DFT results

tetragonal RuZn2 (space group P4/mmm); vdW-DF3-opt1 (remark: doubtful); DOS within ~0.2 eV of E_F 0.680 states/eV per atom; Fermi-surface average of v_F 3.442 10⁵ m/s
rhombohedral Cd3Zn2Te5 (space group R3m); DFT-HSE06; theoretical minimum direct band gap 1.588 eV; vs lab value: Zn0.40Cd0.60Te (alloy, F-43m): band gap = 1.84 eV (film, 4.5 K, exciton photoluminescence plus binding energy)
trigonal CsInCdBr6 (space group P312); mBEEF; cell volume per atom 40.1 Å³/atom
monoclinic Mg2Cd4SeSTe4 (space group Cm); MS-PBEl; formation energy from the elements -0.69 eV per atom